Simulation summary

When rutile osmium(IV) oxide is calculated with PBE, the electronic DOS in a window of about ±0.2 eV centered on the Fermi energy is 0.500 states/eV per atom. We ran rev-vdW-DF2 on AlB2-type zirconium boride [P6/mmm] and found that its electronic DOS in a window of about ±0.2 eV centered on the Fermi energy is 0.097 states/eV per atom. In experiments on unstrained RuO2 (P42/mnm), the plasma energy is 5.22 eV (Drude term of Drude-Lorentz fit, bulk). We ran r2SCAN on RuO2 [P42/mnm] (+2.25% uniaxial strain along [110]) and found that its electronic DOS in a window of about ±0.2 eV centered on the Fermi energy is 0.523 states/eV per atom, its orientationally averaged unscreened plasma frequency is 3.479 eV, its orientation-averaged ρλ product is 13.02 10⁻¹⁶ Ω m², its strain energy is 7.203 meV atom⁻¹ and its applied uniaxial stress (σ > 0 for tension) is 9.750 GPa. In the lab, unstrained TiSi2 (Fddd) shows a plasma energy of 4.2 eV (Drude fit to optical constants). We ran PBEsol on C54 TiSi2 [Fddd] (-1.5% uniaxial strain along [010]) and found that its electronic DOS in a window of about ±0.2 eV centered on the Fermi energy is 0.361 states/eV per atom, its orientationally averaged unscreened plasma frequency is 5.192 eV, its orientation-averaged ρλ product is 11.97 10⁻¹⁶ Ω m², its strain energy is 3.259 meV atom⁻¹ and its applied uniaxial stress (σ > 0 for tension) is -5.270 GPa.